Computed values

## Cu1 Pd8 (I4/mmm, no. 139)
vdW-DF3-opt1 results
volume per atom: 14.5 A^3/atom

## Ir2 Ni1 Os1 Ta2 Zn2 (C222, no. 21), at 15 GPa
r²SCAN results
volume per atom: 13.8 A^3/atom

## Sr2NiPd (P63/mmc)
r2SCAN+rVV10 results
volume per atom: 30.6 A^3/atom

## MgTe (R3m)
vdW-DF3-opt1 results
volume per atom: 33.4 A^3/atom
observed: MgTe (P63mc): volume 33.00 Å³/atom (diffraction)

## GaAl2B5N8 (P3m1)
vdW-DF2 results
volume per atom: 12.2 A^3/atom

## Ba1 Rh2 S6 (P-31m, no. 162)
r²SCAN results
volume per atom: 21.0 A^3/atom

## Ca1 O2 Pb1 S2 Zn2 (P3m1, no. 156)
LDA+U results
volume per atom: 17.3 A^3/atom

## Al2 Ru1 (Fddd, no. 70)
optB86b-vdW results
volume per atom: 13.9 A^3/atom

## C3 Ti2 Zr1 (Immm, no. 71)
PET-OMAD-S (machine-learned potential) results
volume per atom: 10.9 A^3/atom

## Lu1 Sc1 Se2 (P-3m1, no. 164)
GGA-PBEsol results
volume per atom: 20.6 A^3/atom

## At1 I3 N4 Zr4 (Fmm2, no. 42)
rev-vdW-DF2 results
volume per atom: 24.6 A^3/atom

## C1 Hf1 N1 Zr1 (P4mm, no. 99)
optB86b-vdW results
volume per atom: 12.2 A^3/atom

## tetragonal urea (CH4N2O)
MACE-MPA-0+D3(BJ) (machine-learned potential) results
volume per atom: 9.4 A^3/atom
observed: volume 9.11 Å³/atom (293 K, diffraction)

## As2 Bi3 Sb1 Y6 (C2/m, no. 12), at 1 GPa
GGA-PBEsol results
volume per atom: 27.3 A^3/atom

## Nb2CSb MAX phase (P6_3/mmc, no. 194)
OFR2 results
volume per atom: 15.7 A^3/atom

## In5 Ir1 Yb1 (P4/mmm, no. 123)
GGA-PBEsol results
volume per atom: 22.3 A^3/atom
observed: volume 22.57 Å³/atom (diffraction)

## C2 Co5 Ga1 (Immm, no. 71)
r²SCAN results
remark: doubtful: it relaxed to a cell whose proportions differ from the given one's by over 8%
volume per atom: 9.5 A^3/atom

## Cr2 Cu1 Rh1 (P4/mmm, no. 123)
GGA-PBEsol results
volume per atom: 12.1 A^3/atom

## B3 N4 Sb1 (Amm2, no. 38)
GFN1-xTB (tight binding) results
volume per atom: 11.4 A^3/atom

## C12H18Cd2Cl4N6Te2 (P-1, no. 2)
HSE06+D3(BJ) results
volume per atom: 12.7 A^3/atom

## Al1 Cd1 Ga1 S1 Se2 Te1 (P1, no. 1)
PET-OMAD-S+D3(BJ) (machine-learned potential) results
volume per atom: 24.8 A^3/atom

## Ac2HfN2S2 (I4/mmm), +3% uniaxial strain along [001]
r²SCAN results
volume per atom: 20.6 A^3/atom

## Al6 B1 P6 Sb1 (R3m, no. 160)
r²SCAN results
volume per atom: 20.4 A^3/atom

## Co3 Ti5 (P4/mmm, no. 123), at 12 GPa
GGA-PBEsol results
volume per atom: 12.6 A^3/atom

## h-gallium telluride, at 2 GPa
rev-vdW-DF2 results
volume per atom: 28.8 A^3/atom
observed: GaTe (C2/m) at ambient pressure: volume 29.94 Å³/atom (diffraction)

## Al1 C2 W2 Zr1 (P6_3/mmc, no. 194)
GGA-PBEsol results
volume per atom: 12.9 A^3/atom

## ordered HgSe0.75Te0.25 (R3m, no. 160), -2% biaxial strain in the (0001) plane
r²SCAN results
volume per atom: 30.4 A^3/atom

## lanthanum stannate (Fd-3m, no. 227)
HSE results
volume per atom: 13.9 A^3/atom

## C2I4O2Pt2 (C2/c), -1.6% biaxial strain in the (010) plane
r2SCAN+D3(BJ) results
volume per atom: 28.5 A^3/atom

## TiAg (R-3m)
HSE results
volume per atom: 17.2 A^3/atom
observed: TiAg (P4/mmm): volume 17.17 Å³/atom (diffraction)

## AgZnCdTlS4 (Aem2)
r²SCAN results
volume per atom: 23.9 A^3/atom

## Ag2 Cu4 Ni1 (R3m, no. 160), at 10 GPa
GGA-PBEsol results
volume per atom: 12.2 A^3/atom